Relaxed structures from a DFT study of interstitial Co in Bi2Se3 (R-3m)

They can include metastable forms and reference structures, such as a clean host or a free molecule. Learned potentials proposed many of the starting structures, and made any amorphous part.

A periodic cell (Bi20CoSe30, charge +3), relaxed in r2SCAN+rVV10 with forces of up to 0.12 eV/Å left:
51
Lattice="-10.3616 3.5894 0 -4.1447 -4.7858 -9.76 -6.217 -5.9823 9.76" pbc="T T T"
Bi -12.5 -2.395 -7.824
Bi -8.352 -2.32 -7.837
Se -10.382 -3.526 -6.281
Se -5.964 -3.398 -6.265
Se -14.469 -3.623 -6.246
Se -12.659 0.191 -6.234
Co -4.148 -2.372 -4.893
Se -16.622 -4.74 -3.553
Se -14.466 -0.902 -3.558
Se -12.447 -4.73 -3.527
Se -8.324 -4.739 -3.549
Se -5.986 -1.353 -3.548
Se -10.307 -1.232 -3.513
Bi -6.294 -5.91 -2.073
Bi -18.685 -5.968 -2.002
Bi -10.415 -5.976 -1.987
Bi -14.549 -5.9 -1.988
Bi -12.342 -2.355 -1.989
Bi -8.276 -2.439 -1.917
Bi -10.289 1.159 -1.946
Bi -4.14 -2.375 -1.639
Se -10.365 -3.533 -0.152
Se -12.495 -7.181 -0.134
Se -8.185 -7.085 -0.133
Se -16.527 -7.236 -0.015
Se -8.331 0.093 -0.011
Se -14.496 -3.608 0.131
Se -6.315 -3.643 0.113
Se -12.366 0.042 0.109
Se -4.122 0.082 0.056
Bi -10.358 -8.354 1.609
Bi -16.587 -4.701 1.896
Bi -12.519 -4.792 1.97
Bi -8.199 -4.816 2.047
Bi -14.44 -1.165 1.966
Bi -10.31 -1.237 1.963
Bi -6.178 -1.174 1.981
Bi -1.984 -1.205 1.977
Se -10.4 -6.246 3.538
Se -6.173 -5.99 3.525
Se -14.557 -5.911 3.486
Se -12.41 -2.409 3.504
Se -8.238 -2.397 3.533
Se -4.112 -2.321 3.509
Se -8.539 -7.335 6.241
Se -6.24 -3.621 6.227
Se -10.389 -3.516 6.223
Se -14.477 -3.613 6.256
Bi -12.36 -4.741 7.801
Bi -8.369 -4.743 7.758
Se -16.592 -2.438 9.679

A periodic cell (Bi20CoSe30, charge +3, atomic moments summing to 2.1 μB), relaxed in r2SCAN+rVV10 with forces of up to 0.10 eV/Å left:
51
Lattice="-10.3616 3.5894 0 -4.1447 -4.7858 -9.76 -6.217 -5.9823 9.76" pbc="T T T"
Bi -12.481 -2.434 -7.819
Bi -8.345 -2.356 -7.836
Se -10.369 -3.556 -6.272
Se -6.088 -3.492 -6.349
Se -12.654 0.157 -6.257
Se -14.47 -3.622 -6.242
Co -4.141 -2.393 -4.883
Se -16.611 -4.754 -3.538
Se -12.438 -4.761 -3.517
Se -8.309 -4.755 -3.513
Se -5.989 -1.354 -3.51
Se -10.317 -1.249 -3.501
Se -14.455 -1.008 -3.493
Bi -18.678 -5.98 -1.995
Bi -10.412 -5.996 -1.984
Bi -6.284 -5.954 -2.007
Bi -14.55 -5.937 -1.989
Bi -12.356 -2.374 -1.989
Bi -8.272 -2.451 -1.909
Bi -10.301 1.155 -1.931
Bi -4.101 -2.394 -1.614
Se -16.559 -7.248 -0.051
Se -12.485 -7.155 -0.096
Se -8.207 -7.131 -0.095
Se -10.319 -3.556 -0.124
Se -10.371 3.54 -0.07
Se -8.301 0.069 0.044
Se -14.54 -3.623 0.117
Se -6.292 -3.639 0.088
Se -12.376 -0.025 0.088
Se -4.128 0.048 0.062
Bi -10.396 -8.374 1.607
Bi -16.591 -4.729 1.901
Bi -12.503 -4.805 1.982
Bi -8.217 -4.819 1.998
Bi -14.443 -1.182 1.976
Bi -10.314 -1.243 1.982
Bi -6.179 -1.198 1.988
Bi -2.012 -1.232 1.964
Se -10.406 -6.172 3.487
Se -6.187 -6.013 3.501
Se -14.544 -5.932 3.49
Se -12.424 -2.42 3.512
Se -8.248 -2.427 3.527
Se -4.106 -2.352 3.519
Se -10.39 -3.555 6.232
Se -6.25 -3.633 6.236
Se -8.41 -7.278 6.341
Se -14.493 -3.625 6.27
Bi -8.348 -4.753 7.787
Bi -12.374 -4.745 7.813

A periodic cell (Bi20CoSe30, charge +3, atomic moments summing to 3.5 μB), relaxed in r2SCAN+rVV10 with forces of up to 0.13 eV/Å left:
51
Lattice="-10.3616 3.5894 0 -4.1447 -4.7858 -9.76 -6.217 -5.9823 9.76" pbc="T T T"
Bi -12.479 -2.395 -7.845
Bi -8.334 -2.315 -7.818
Se -14.48 -3.606 -6.251
Se -10.392 -3.526 -6.272
Se -6.057 -3.45 -6.294
Se -12.6 0.135 -6.318
Co -4.142 -2.371 -4.892
Se -16.608 -4.745 -3.561
Se -8.299 -4.762 -3.547
Se -12.462 -4.734 -3.524
Se -6.044 -1.293 -3.465
Se -10.319 -1.235 -3.507
Se -14.478 -1.02 -3.489
Bi -18.661 -5.976 -1.997
Bi -10.392 -5.952 -1.999
Bi -14.548 -5.911 -1.992
Bi -6.261 -5.931 -2.021
Bi -12.36 -2.364 -1.957
Bi -10.308 1.156 -1.964
Bi -8.282 -2.443 -1.919
Bi -4.114 -2.382 -1.64
Se -12.5 -7.165 -0.118
Se -8.242 -7.119 -0.101
Se -10.344 -3.557 -0.079
Se -16.555 -7.199 -0.002
Se -8.305 0.059 -0.02
Se -14.517 -3.584 0.055
Se -6.257 -3.611 0.077
Se -12.36 0.024 0.095
Se -4.125 0.063 0.058
Bi -10.384 -8.349 1.615
Bi -12.501 -4.778 1.932
Bi -16.579 -4.698 1.896
Bi -8.237 -4.8 1.998
Bi -14.468 -1.189 1.977
Bi -10.312 -1.231 1.969
Bi -6.2 -1.165 1.976
Bi -2.007 -1.192 1.977
Se -10.383 -6.12 3.464
Se -6.2 -5.969 3.523
Se -14.542 -5.905 3.484
Se -12.399 -2.408 3.501
Se -8.253 -2.397 3.539
Se -4.125 -2.334 3.507
Se -14.469 -3.615 6.25
Se -6.227 -3.61 6.231
Se -10.379 -3.535 6.228
Se -8.441 -7.279 6.27
Bi -8.345 -4.752 7.76
Bi -12.38 -4.745 7.822
Se -16.59 -2.418 9.679

A periodic cell (Bi20CoSe30, charge +1, atomic moments summing to 2 μB), relaxed in r2SCAN+rVV10:
51
Lattice="-10.3616 3.5894 0 -4.1447 -4.7858 -9.76 -6.217 -5.9823 9.76" pbc="T T T"
Bi -12.464 -2.38 -7.839
Bi -8.304 -2.346 -7.832
Se -14.487 -3.588 -6.27
Se -10.364 -3.547 -6.296
Se -6.12 -3.504 -6.284
Se -12.525 0.087 -6.281
Co -4.146 -2.375 -4.896
Se -16.608 -4.754 -3.507
Se -12.44 -4.752 -3.499
Se -8.3 -4.775 -3.507
Se -10.342 -1.215 -3.496
Se -6.117 -1.244 -3.504
Se -14.487 -1.086 -3.507
Bi -18.673 -5.966 -1.965
Bi -10.388 -5.963 -1.958
Bi -14.528 -5.929 -1.96
Bi -6.241 -5.937 -1.977
Bi -12.399 -2.356 -1.96
Bi -8.268 -2.412 -1.933
Bi -10.336 1.191 -1.95
Bi -4.139 -2.369 -1.779
Se -12.463 -7.16 -0.069
Se -8.249 -7.132 -0.064
Se -10.344 -3.557 -0.059
Se -16.559 -7.187 -0.004
Se -14.515 -3.583 0.036
Se -6.251 -3.598 0.042
Se -12.398 0.02 0.045
Se -8.299 0.045 -0.018
Se -4.131 0.05 0.027
Bi -10.364 -8.364 1.756
Bi -12.462 -4.788 1.936
Bi -16.589 -4.726 1.91
Bi -14.476 -1.179 1.933
Bi -10.331 -1.208 1.936
Bi -6.191 -1.179 1.943
Bi -2.019 -1.188 1.948
Bi -8.253 -4.789 1.956
Se -10.372 -6.055 3.483
Se -6.199 -5.955 3.487
Se -14.519 -5.925 3.476
Se -12.42 -2.389 3.472
Se -8.257 -2.386 3.489
Se -4.12 -2.35 3.476
Se -8.38 -7.227 6.263
Se -14.497 -3.594 6.268
Se -10.373 -3.555 6.252
Se -6.23 -3.594 6.255
Bi -12.403 -4.762 7.816
Bi -8.327 -4.756 7.788
Se -16.584 -2.405 9.71

A periodic cell (Bi20CoSe30, charge -1), relaxed in r2SCAN+rVV10 with forces of up to 0.23 eV/Å left:
51
Lattice="-10.3616 3.5894 0 -4.1447 -4.7858 -9.76 -6.217 -5.9823 9.76" pbc="T T T"
Bi -12.438 -2.398 -7.866
Bi -8.268 -2.388 -7.838
Se -14.491 -3.595 -6.309
Se -10.359 -3.594 -6.315
Se -6.205 -3.565 -6.276
Se -12.407 0.038 -6.073
Se -16.579 -4.804 -3.521
Se -12.452 -4.785 -3.496
Se -8.284 -4.781 -3.504
Se -14.505 -1.216 -3.511
Se -10.343 -1.24 -3.48
Se -6.244 -1.216 -3.475
Bi -6.23 -6.001 -1.971
Bi -4.183 -2.427 -1.961
Bi -10.366 1.21 -1.981
Bi -18.645 -5.973 -1.948
Bi -14.496 -5.988 -1.922
Bi -10.358 -5.985 -1.945
Bi -12.427 -2.418 -1.905
Bi -8.297 -2.408 -1.913
Se -12.424 -7.195 -0.058
Se -8.286 -7.201 -0.122
Se -16.598 -7.166 -0.019
Se -14.489 -3.606 0.023
Se -10.367 -3.61 -0.027
Se -6.172 -3.606 -0.047
Se -12.468 -0.022 0.038
Se -4.124 -0.005 -0.023
Se -8.312 0.062 0
Bi -12.464 -4.817 1.871
Bi -10.352 -1.251 1.925
Bi -14.506 -1.202 1.888
Bi -6.214 -1.222 1.905
Bi -2.043 -1.161 1.906
Bi -10.226 -8.285 2.043
Bi -16.7 -4.718 2.041
Bi -8.279 -4.934 2.06
Se -12.43 -2.415 3.448
Se -4.136 -2.377 3.447
Se -14.495 -5.975 3.471
Se -8.261 -2.392 3.494
Co -8.334 -7.095 3.715
Se -6.185 -5.98 3.713
Se -10.395 -5.92 3.697
Se -8.296 -7.173 6.144
Se -6.22 -3.59 6.241
Se -14.498 -3.65 6.266
Se -10.375 -3.57 6.274
Bi -8.282 -4.78 7.794
Bi -12.425 -4.774 7.86
Se -6.213 -5.978 9.728

A periodic cell (Bi20CoSe30, atomic moments summing to 1.1 μB), relaxed in r2SCAN+rVV10 with forces of up to 0.12 eV/Å left:
51
Lattice="-10.3616 3.5894 0 -4.1447 -4.7858 -9.76 -6.217 -5.9823 9.76" pbc="T T T"
Bi -12.414 -2.433 -7.886
Bi -8.241 -2.43 -7.84
Se -14.473 -3.585 -6.3
Se -10.351 -3.603 -6.325
Se -6.183 -3.566 -6.28
Se -12.364 0.082 -6.203
Se -16.579 -4.808 -3.516
Se -12.444 -4.785 -3.504
Se -8.295 -4.79 -3.506
Se -14.493 -1.192 -3.515
Se -10.348 -1.222 -3.477
Se -6.268 -1.231 -3.449
Bi -18.647 -5.974 -1.956
Bi -10.366 -5.992 -1.954
Bi -6.221 -5.992 -1.992
Bi -10.316 1.227 -1.957
Bi -14.487 -5.968 -1.932
Bi -12.417 -2.402 -1.95
Bi -8.306 -2.433 -1.92
Bi -4.212 -2.439 -1.908
Se -8.264 -7.202 -0.115
Se -16.58 -7.188 -0.012
Se -12.418 -7.172 -0.032
Se -14.496 -3.577 0.011
Se -10.385 -3.606 -0.011
Se -6.201 -3.615 -0.036
Se -12.474 -0.028 0.048
Se -8.304 0.045 0.019
Se -4.132 -0.015 -0.013
Bi -14.439 -1.155 1.841
Bi -16.523 -4.815 1.87
Bi -12.436 -4.782 1.868
Bi -6.207 -1.251 1.934
Bi -2.018 -1.155 1.933
Bi -10.225 -8.271 2.009
Bi -8.297 -4.974 2.037
Bi -10.314 -1.25 1.955
Se -14.5 -5.987 3.432
Se -12.438 -2.39 3.439
Se -8.258 -2.423 3.491
Se -4.116 -2.38 3.455
Se -6.216 -6.093 3.553
Co -8.584 -6.958 3.839
Se -10.598 -5.852 3.837
Se -8.302 -7.163 6.262
Se -14.497 -3.655 6.257
Se -10.372 -3.563 6.296
Se -6.221 -3.607 6.256
Bi -12.411 -4.794 7.846
Bi -8.285 -4.752 7.848
Se -16.568 -2.389 9.738

A periodic cell (Bi20CoSe30, charge +2, atomic moments summing to 1.1 μB), relaxed in r2SCAN+rVV10:
51
Lattice="-10.3616 3.5894 0 -4.1447 -4.7858 -9.76 -6.217 -5.9823 9.76" pbc="T T T"
Bi -12.459 -2.388 -7.843
Bi -8.326 -2.323 -7.838
Se -14.475 -3.6 -6.262
Se -10.357 -3.541 -6.29
Se -6.033 -3.452 -6.295
Se -12.517 0.08 -6.331
Co -4.144 -2.372 -4.891
Se -14.485 -0.93 -3.567
Se -8.319 -4.762 -3.544
Se -16.611 -4.746 -3.529
Se -12.447 -4.735 -3.502
Se -10.309 -1.234 -3.497
Se -6.125 -1.237 -3.454
Bi -6.291 -5.904 -2.058
Bi -18.675 -5.963 -1.981
Bi -10.401 -5.975 -1.976
Bi -14.536 -5.918 -1.973
Bi -12.356 -2.348 -1.957
Bi -8.268 -2.409 -1.916
Bi -10.316 1.164 -1.945
Bi -4.154 -2.36 -1.699
Se -12.459 -7.171 -0.099
Se -8.203 -7.089 -0.121
Se -10.41 -3.541 -0.105
Se -16.543 -7.183 0.021
Se -8.318 0.041 -0.043
Se -14.448 -3.597 0.079
Se -6.297 -3.641 0.099
Se -12.4 0.03 0.074
Se -4.132 0.072 0.051
Bi -10.344 -8.369 1.675
Bi -12.503 -4.794 1.931
Bi -16.59 -4.731 1.891
Bi -14.459 -1.165 1.95
Bi -8.208 -4.826 2.034
Bi -10.324 -1.224 1.954
Bi -6.185 -1.178 1.96
Bi -1.992 -1.199 1.963
Se -10.377 -6.211 3.544
Se -6.179 -5.968 3.52
Se -14.55 -5.908 3.473
Se -12.416 -2.407 3.478
Se -8.248 -2.396 3.508
Se -4.118 -2.33 3.487
Se -10.387 -3.54 6.24
Se -8.466 -7.278 6.271
Se -14.502 -3.6 6.269
Se -6.237 -3.615 6.251
Bi -12.4 -4.753 7.821
Bi -8.365 -4.747 7.774
Se -16.584 -2.427 9.688

A periodic cell (Bi20CoSe30, charge +4, atomic moments summing to 0.7 μB), relaxed in r2SCAN+rVV10 with forces of up to 0.13 eV/Å left:
51
Lattice="-10.3616 3.5894 0 -4.1447 -4.7858 -9.76 -6.217 -5.9823 9.76" pbc="T T T"
Bi -12.504 -2.402 -7.821
Bi -8.349 -2.323 -7.828
Se -10.386 -3.517 -6.274
Se -5.959 -3.385 -6.264
Se -14.469 -3.633 -6.245
Se -12.679 0.205 -6.246
Co -4.148 -2.37 -4.894
Se -16.616 -4.735 -3.565
Se -8.317 -4.736 -3.559
Se -14.466 -0.894 -3.561
Se -12.457 -4.722 -3.528
Se -5.973 -1.362 -3.54
Se -10.3 -1.232 -3.51
Bi -6.296 -5.904 -2.08
Bi -18.673 -5.975 -2.014
Bi -10.414 -5.963 -2.005
Bi -14.552 -5.902 -1.993
Bi -12.338 -2.351 -1.995
Bi -10.294 1.161 -1.953
Bi -8.275 -2.448 -1.921
Bi -4.134 -2.375 -1.631
Se -10.364 -3.526 -0.159
Se -12.493 -7.191 -0.146
Se -8.201 -7.091 -0.143
Se -16.516 -7.241 -0.006
Se -8.343 0.103 -0.017
Se -14.5 -3.619 0.136
Se -6.304 -3.645 0.12
Se -12.366 0.052 0.122
Se -4.122 0.07 0.062
Bi -10.368 -8.351 1.605
Bi -16.588 -4.691 1.899
Bi -12.522 -4.79 1.972
Bi -14.443 -1.177 1.98
Bi -10.307 -1.241 1.968
Bi -6.188 -1.169 1.993
Bi -1.98 -1.203 1.992
Bi -8.197 -4.821 2.055
Se -10.397 -6.248 3.538
Se -6.178 -5.992 3.534
Se -14.562 -5.907 3.485
Se -12.402 -2.419 3.505
Se -8.241 -2.405 3.545
Se -4.117 -2.322 3.511
Se -8.543 -7.347 6.24
Se -6.231 -3.622 6.225
Se -10.389 -3.51 6.224
Se -14.475 -3.627 6.254
Bi -8.371 -4.747 7.744
Bi -12.355 -4.739 7.801
Se -16.587 -2.42 9.677

A periodic cell (Bi20CoSe30, charge +4, atomic moments summing to 2.7 μB), relaxed in r2SCAN+rVV10:
51
Lattice="-10.3616 3.5894 0 -4.1447 -4.7858 -9.76 -6.217 -5.9823 9.76" pbc="T T T"
Bi -12.491 -2.409 -7.827
Bi -8.354 -2.33 -7.844
Se -6.11 -3.473 -6.356
Se -10.387 -3.527 -6.275
Se -12.655 0.172 -6.274
Se -14.482 -3.606 -6.248
Co -4.143 -2.372 -4.891
Se -16.612 -4.729 -3.564
Se -12.451 -4.729 -3.534
Se -8.317 -4.739 -3.526
Se -5.989 -1.329 -3.509
Se -10.301 -1.231 -3.505
Se -14.456 -0.957 -3.541
Bi -18.667 -5.97 -2.014
Bi -10.419 -5.973 -2.004
Bi -14.543 -5.909 -2.005
Bi -6.289 -5.919 -2.045
Bi -12.343 -2.349 -1.996
Bi -8.264 -2.431 -1.907
Bi -10.288 1.171 -1.941
Bi -4.089 -2.376 -1.628
Se -16.572 -7.222 -0.061
Se -12.499 -7.14 -0.111
Se -8.218 -7.106 -0.125
Se -10.335 -3.524 -0.146
Se -8.288 0.081 0.038
Se -14.525 -3.616 0.123
Se -6.282 -3.626 0.102
Se -12.361 0 0.087
Se -4.132 0.052 0.06
Bi -10.409 -8.354 1.605
Bi -16.596 -4.71 1.885
Bi -12.519 -4.794 1.973
Bi -8.209 -4.809 2.02
Bi -14.441 -1.167 1.98
Bi -10.319 -1.231 1.983
Bi -6.193 -1.174 1.991
Bi -2.017 -1.205 1.963
Se -10.404 -6.183 3.518
Se -6.181 -5.991 3.502
Se -14.561 -5.911 3.483
Se -12.411 -2.413 3.512
Se -8.248 -2.411 3.541
Se -4.108 -2.328 3.52
Se -6.245 -3.616 6.217
Se -10.377 -3.534 6.225
Se -8.389 -7.257 6.332
Se -14.473 -3.615 6.251
Bi -12.369 -4.731 7.803
Bi -8.336 -4.738 7.773
Se -16.583 -2.407 9.677

A periodic cell (Bi20CoSe30, charge +4, atomic moments summing to 4.1 μB), relaxed in r2SCAN+rVV10:
51
Lattice="-10.3616 3.5894 0 -4.1447 -4.7858 -9.76 -6.217 -5.9823 9.76" pbc="T T T"
Bi -12.481 -2.403 -7.845
Bi -8.33 -2.322 -7.825
Se -10.373 -3.527 -6.281
Se -6.061 -3.46 -6.308
Se -12.602 0.12 -6.321
Se -14.479 -3.607 -6.249
Co -4.144 -2.368 -4.891
Se -16.612 -4.746 -3.551
Se -8.286 -4.757 -3.544
Se -12.438 -4.732 -3.524
Se -6.044 -1.276 -3.461
Se -10.324 -1.227 -3.506
Se -14.48 -1.048 -3.468
Bi -18.678 -5.966 -1.999
Bi -10.386 -5.961 -2.003
Bi -14.542 -5.909 -1.998
Bi -6.252 -5.932 -2.022
Bi -12.357 -2.365 -1.957
Bi -10.312 1.161 -1.959
Bi -8.275 -2.437 -1.926
Bi -4.127 -2.374 -1.632
Se -12.476 -7.159 -0.118
Se -8.242 -7.125 -0.09
Se -10.332 -3.554 -0.088
Se -16.538 -7.203 -0.008
Se -8.322 0.063 -0.015
Se -14.529 -3.586 0.065
Se -6.256 -3.606 0.066
Se -12.383 0.019 0.095
Se -4.131 0.052 0.054
Bi -10.371 -8.355 1.609
Bi -12.504 -4.775 1.93
Bi -16.587 -4.706 1.904
Bi -8.245 -4.8 1.998
Bi -14.475 -1.181 1.981
Bi -10.318 -1.233 1.977
Bi -6.183 -1.176 1.977
Bi -2.008 -1.205 1.978
Se -10.38 -6.09 3.443
Se -6.212 -5.975 3.521
Se -14.536 -5.916 3.478
Se -12.422 -2.41 3.5
Se -8.247 -2.396 3.529
Se -4.121 -2.331 3.515
Se -6.233 -3.615 6.223
Se -10.38 -3.533 6.225
Se -8.439 -7.268 6.286
Se -14.486 -3.614 6.26
Bi -12.377 -4.736 7.822
Bi -8.347 -4.74 7.761
Se -16.585 -2.408 9.683

A periodic cell (Bi20CoSe30, charge +2, atomic moments summing to 2.7 μB), relaxed in r2SCAN+rVV10 with forces of up to 0.18 eV/Å left:
51
Lattice="-10.3616 3.5894 0 -4.1447 -4.7858 -9.76 -6.217 -5.9823 9.76" pbc="T T T"
Bi -12.537 -2.359 -7.864
Bi -8.134 -2.347 -7.874
Se -10.336 -3.581 -6.511
Se -14.46 -3.564 -6.262
Se -6.172 -3.575 -6.253
Se -12.424 -0.009 -6.248
Co -10.311 -3.612 -4.189
Se -16.527 -4.806 -3.473
Se -8.332 -4.761 -3.478
Se -12.298 -4.738 -3.472
Se -10.33 -1.311 -3.468
Se -6.189 -1.239 -3.464
Se -14.458 -1.236 -3.431
Bi -18.638 -5.976 -1.971
Bi -14.582 -6.085 -1.855
Bi -4.091 -2.39 -1.918
Bi -6.071 -6.074 -1.839
Bi -10.309 -6.047 -1.828
Bi -12.412 -2.365 -1.815
Bi -8.194 -2.388 -1.808
Bi -10.33 1.289 -1.844
Se -16.492 -7.154 -0.05
Se -12.4 -7.174 0.007
Se -8.246 -7.212 0.021
Se -14.531 -3.59 -0.012
Se -10.312 -3.606 0.046
Se -6.18 -3.631 0.014
Se -12.395 0.004 0.045
Se -8.25 0.003 0.02
Se -4.109 -0.006 0.013
Se -10.352 3.551 -0.048
Bi -6.172 -1.326 1.887
Bi -10.314 -8.356 1.987
Bi -16.539 -4.807 1.992
Bi -12.357 -4.793 1.991
Bi -8.227 -4.812 1.966
Bi -14.444 -1.224 2.006
Bi -10.304 -1.217 1.954
Bi -2.082 -1.203 1.959
Se -14.446 -5.982 3.513
Se -10.334 -5.99 3.535
Se -6.167 -5.997 3.533
Se -12.375 -2.394 3.532
Se -8.233 -2.412 3.508
Se -4.109 -2.4 3.527
Se -8.248 -7.191 6.286
Se -14.503 -3.617 6.285
Se -10.368 -3.612 6.265
Se -6.203 -3.589 6.274
Bi -12.426 -4.827 7.828
Bi -8.303 -4.78 7.796

A periodic cell (Bi20CoSe30, charge +2, atomic moments summing to 1 μB), relaxed in r2SCAN+rVV10 with forces of up to 0.13 eV/Å left:
51
Lattice="-10.3616 3.5894 0 -4.1447 -4.7858 -9.76 -6.217 -5.9823 9.76" pbc="T T T"
Bi -8.145 -2.358 -7.865
Bi -12.53 -2.369 -7.835
Se -10.323 -3.595 -6.473
Se -14.458 -3.574 -6.264
Se -6.177 -3.58 -6.261
Se -12.418 -0.01 -6.251
Co -10.277 -3.644 -4.165
Se -16.521 -4.808 -3.464
Se -8.311 -4.77 -3.501
Se -12.32 -4.724 -3.49
Se -10.319 -1.301 -3.476
Se -14.455 -1.229 -3.418
Se -6.197 -1.234 -3.446
Bi -18.634 -5.971 -1.961
Bi -14.566 -6.076 -1.861
Bi -10.314 -6.032 -1.853
Bi -4.099 -2.387 -1.912
Bi -10.341 1.274 -1.855
Bi -6.074 -6.065 -1.848
Bi -12.401 -2.372 -1.823
Bi -8.215 -2.364 -1.806
Se -16.491 -7.153 -0.056
Se -12.386 -7.168 0.008
Se -8.257 -7.209 0.015
Se -14.533 -3.58 -0.025
Se -10.324 -3.599 0.043
Se -6.171 -3.635 0.025
Se -12.398 0.003 0.039
Se -8.247 -0.009 0.009
Se -4.104 -0.007 0.022
Se -10.336 3.549 -0.033
Bi -6.171 -1.329 1.898
Bi -10.314 -1.227 1.946
Bi -10.32 -8.359 1.981
Bi -16.543 -4.809 1.989
Bi -12.356 -4.79 1.994
Bi -8.234 -4.807 1.951
Bi -14.447 -1.215 2.007
Bi -2.085 -1.209 1.954
Se -14.454 -5.974 3.501
Se -10.332 -5.986 3.522
Se -6.179 -5.996 3.513
Se -12.37 -2.394 3.528
Se -8.242 -2.412 3.496
Se -4.107 -2.402 3.527
Se -8.258 -7.191 6.298
Se -14.499 -3.615 6.297
Se -10.358 -3.615 6.273
Se -6.207 -3.591 6.291
Bi -12.426 -4.813 7.824
Bi -8.308 -4.786 7.805

A periodic cell (Bi20CoSe30, charge +1, atomic moments summing to 1.9 μB), relaxed in r2SCAN+rVV10 with forces of up to 0.14 eV/Å left:
51
Lattice="-10.3616 3.5894 0 -4.1447 -4.7858 -9.76 -6.217 -5.9823 9.76" pbc="T T T"
Bi -8.259 -2.386 -7.808
Bi -12.396 -2.348 -7.808
Se -14.462 -3.56 -6.281
Se -10.341 -3.57 -6.278
Se -6.166 -3.56 -6.277
Se -12.389 0.021 -6.266
Co -8.086 -7.283 -4.011
Se -16.462 -4.853 -3.564
Se -8.27 -4.81 -3.519
Se -14.485 -1.19 -3.494
Se -10.341 -1.184 -3.473
Se -6.213 -1.195 -3.476
Se -12.41 -4.793 -3.44
Bi -10.38 1.218 -1.953
Bi -18.641 -5.994 -1.937
Bi -10.339 -5.949 -1.883
Bi -6.186 -5.937 -1.928
Bi -12.412 -2.366 -1.932
Bi -4.138 -2.389 -1.948
Bi -8.278 -2.308 -1.868
Bi -14.415 -6.012 -1.831
Se -4.076 0.039 -0.061
Se -20.683 -7.154 -0.005
Se -16.551 -7.181 0.002
Se -12.402 -7.17 -0.008
Se -8.246 -7.167 0.008
Se -14.475 -3.578 0.01
Se -10.336 -3.567 0.007
Se -6.18 -3.581 -0.019
Se -12.412 0.02 0.006
Se -8.276 -0.016 -0.036
Bi -16.536 -4.774 1.915
Bi -8.249 -4.791 1.912
Bi -14.472 -1.252 1.905
Bi -10.367 -1.182 1.926
Bi -6.273 -1.166 1.919
Bi -1.963 -1.153 1.904
Bi -10.3 -8.354 1.956
Bi -12.396 -4.78 1.958
Se -4.125 -2.354 3.373
Se -14.474 -5.969 3.479
Se -10.31 -5.951 3.489
Se -6.185 -5.97 3.475
Se -12.404 -2.385 3.493
Se -8.256 -2.36 3.468
Se -6.154 -3.532 6.242
Se -8.285 -7.17 6.267
Se -14.512 -3.582 6.263
Se -10.323 -3.579 6.305
Bi -12.425 -4.753 7.797
Bi -8.328 -4.824 7.89

A periodic cell (Bi20CoSe30, charge +1, atomic moments summing to 1.9 μB), relaxed in r2SCAN+rVV10 with forces of up to 0.15 eV/Å left:
51
Lattice="-10.3616 3.5894 0 -4.1447 -4.7858 -9.76 -6.217 -5.9823 9.76" pbc="T T T"
Bi -12.491 -2.381 -7.826
Bi -8.175 -2.377 -7.838
Se -10.346 -3.578 -6.379
Se -14.467 -3.582 -6.275
Se -6.168 -3.587 -6.26
Se -12.401 -0.005 -6.259
Co -10.234 -3.687 -4.008
Se -12.382 -4.778 -3.495
Se -8.207 -4.832 -3.516
Se -10.303 -1.242 -3.491
Se -6.186 -1.214 -3.468
Se -16.538 -4.805 -3.442
Se -14.476 -1.223 -3.43
Bi -18.64 -5.975 -1.942
Bi -10.343 -6.024 -1.905
Bi -12.406 -2.395 -1.875
Bi -8.229 -2.364 -1.874
Bi -4.111 -2.39 -1.913
Bi -10.348 1.254 -1.858
Bi -14.55 -6.043 -1.842
Bi -6.126 -6.037 -1.833
Se -16.51 -7.161 -0.033
Se -12.391 -7.182 0.016
Se -8.255 -7.203 0.019
Se -14.47 -3.597 0.006
Se -10.316 -3.6 0.022
Se -6.171 -3.611 0.026
Se -12.401 -0.008 0.022
Se -8.247 -0.01 0.008
Se -4.114 -0.004 0.023
Se -10.348 3.558 -0.021
Bi -8.244 -4.803 1.935
Bi -6.176 -1.281 1.922
Bi -10.318 -1.226 1.931
Bi -2.069 -1.205 1.939
Bi -10.317 -8.363 1.966
Bi -16.541 -4.803 1.972
Bi -12.367 -4.786 1.968
Bi -14.459 -1.212 1.983
Se -14.448 -5.977 3.498
Se -10.315 -5.988 3.507
Se -6.179 -5.991 3.499
Se -12.377 -2.388 3.511
Se -8.249 -2.406 3.492
Se -4.104 -2.401 3.515
Se -8.261 -7.194 6.298
Se -14.493 -3.611 6.303
Se -10.352 -3.6 6.286
Se -6.215 -3.605 6.283
Bi -12.416 -4.803 7.831
Bi -8.304 -4.792 7.823

A periodic cell (Bi20CoSe30, charge +2, atomic moments summing to 2.8 μB), relaxed in r2SCAN+rVV10 with forces of up to 0.17 eV/Å left:
51
Lattice="-10.3616 3.5894 0 -4.1447 -4.7858 -9.76 -6.217 -5.9823 9.76" pbc="T T T"
Se -4.212 -4.83 -9.66
Bi -12.408 -2.392 -7.771
Bi -8.251 -2.433 -7.77
Se -14.499 -3.589 -6.216
Se -10.35 -3.617 -6.24
Se -6.185 -3.606 -6.21
Se -12.421 0.038 -6.233
Se -16.735 -4.901 -3.454
Se -12.419 -4.818 -3.466
Se -8.324 -4.754 -3.497
Se -14.541 -1.229 -3.489
Se -10.409 -1.172 -3.512
Se -6.244 -1.159 -3.486
Bi -6.289 -5.954 -1.954
Bi -12.467 -2.391 -1.955
Bi -4.19 -2.387 -1.954
Bi -8.34 -2.339 -1.954
Bi -10.421 1.231 -1.979
Bi -14.458 -6.038 -1.923
Bi -10.322 -5.957 -1.903
Bi -18.648 -5.966 -1.62
Se -6.282 -3.586 -0.075
Se -12.391 0.048 -0.056
Se -12.461 -7.143 0.01
Se -14.534 -3.638 -0.041
Se -10.355 -3.616 0.025
Se -4.15 0.011 -0.042
Se -16.529 -7.178 0.109
Se -8.279 -7.121 0.08
Se -8.305 -0.005 0.079
Bi -14.523 -1.202 1.655
Bi -12.487 -4.804 1.945
Bi -10.373 -1.133 1.93
Bi -10.346 -8.367 1.991
Bi -16.527 -4.808 1.994
Bi -8.35 -4.726 1.961
Bi -6.291 -1.2 1.952
Bi -2.029 -1.225 2.019
Se -14.49 -6.004 3.537
Se -10.39 -5.94 3.507
Se -6.081 -5.862 3.492
Se -4.18 -2.55 3.49
Se -12.592 -2.281 3.479
Se -8.327 -2.342 3.51
Co -14.526 -1.19 4.894
Se -8.314 -7.168 6.255
Se -6.082 -3.695 6.319
Se -10.342 -3.635 6.287
Se -14.496 -3.426 6.311
Bi -12.377 -4.776 7.846
Bi -8.293 -4.84 7.87
